Mg3Hg2ZnS6 [P3m1] | MS0 | volume per atom: 23.3 Å³ per atom
Mg3Zn3S2Se4 [Cm], +1% uniaxial strain along [010] | MACE-MPA-0 (machine-learned potential) | volume per atom: 24.3 Å³ per atom
tetragonal Ir2CuAl [No. 99] | DFT (r2SCAN) | volume per atom: 13.2 Å³ per atom
GaCuO2 [C2/m] | hybrid DFT (HSE06) | volume per atom: 11.0 Å³ per atom; vs observed: GaCuO2 (R-3m): volume 11.32 Å³/atom (diffraction)
orthorhombic Y2AgHgGa4Al2 [No. 21] | hybrid DFT (HSE06) | volume per atom: 19.6 Å³ per atom
La2Al2Se [R-3m] | rSCAN | volume per atom: 26.9 Å³ per atom
rhombohedral LiAuH2 [No. 166], -2% uniaxial strain parallel to [11-20] | hybrid DFT (HSE06) | volume per atom: 10.7 Å³ per atom
tetragonal SrCaNb2N2O4 [No. 107] | MS1 | volume per atom: 14.2 Å³ per atom
tetragonal CaLiBi [No. 139] | hybrid DFT (HSE06) | volume per atom: 27.8 Å³ per atom
tetragonal Ca2Sn2SbP [No. 99] | DFT (r2SCAN) | volume per atom: 28.8 Å³ per atom
tetragonal ordered MnAl0.25In0.75 [No. 139] | DFT (PBEsol) | volume per atom: 15.4 Å³ per atom
monoclinic PbSiGe2 [No. 12], +3% uniaxial strain parallel to [010] | DFT (PBEsol) | volume per atom: 26.3 Å³ per atom
tetragonal Ge2Si [No. 119] | PET-OMAD-S (machine-learned potential) | volume per atom: 21.7 Å³ per atom
Zr2TiZn [P4/mmm] | DFT (r2SCAN) (remark: doubtful: it relaxed to a cell whose proportions differ from the given one's by over 8%) | volume per atom: 19.6 Å³ per atom
monoclinic KAlSe2O8 [No. 12] | DFT (r2SCAN) | volume per atom: 14.2 Å³ per atom
monoclinic ordered Mo0.75W0.25O3 [No. 6] | hybrid DFT (HSE06) | volume per atom: 14.0 Å³ per atom
GeSi7 [P3m1], -1% biaxial strain in the (10-10) plane | DFT (r2SCAN) | volume per atom: 20.1 Å³ per atom
La2TiNbGe2 [P-4m2] | DFT (PBEsol) | volume per atom: 22.5 Å³ per atom
cubic Ba3La [No. 225] | MS2 | volume per atom: 53.8 Å³ per atom
monoclinic AgAl5 [No. 12] | EAM (force field) | volume per atom: 16.6 Å³ per atom
chalcopyrite copper gallium diselenide | r2SCAN+D3(BJ)-ATM | volume per atom: 21.5 Å³ per atom; vs observed: volume 21.76 Å³/atom (293 K, diffraction)
orthorhombic MgZn2SSe2 [No. 44] | DFT (r2SCAN) | volume per atom: 22.7 Å³ per atom
orthorhombic LuCu4Ga [No. 65] | r2SCAN+SOC | volume per atom: 14.5 Å³ per atom
hexagonal calcium telluride [No. 194] | r2SCAN-L | volume per atom: 32.3 Å³ per atom; vs observed: CaTe (Fm-3m): volume 31.93 Å³/atom (diffraction)